corundum V2O3 (R-3c) | HSE06 hybrid DFT (remark: doubtful: it relaxed to a cell whose proportions differ from the given one's by over 8%) | mean atomic volume 10.1 A^3/atom [lab value: volume = 9.86 Å³/atom (diffraction)]
cubic Cs2NaAlF6 (Fm-3m), +2% biaxial (001) strain at constant perpendicular cell length | PET-OMat-S (machine-learned potential) (remark: without LO-TO splitting) | highest optical phonon frequency at Γ 489 cm^-1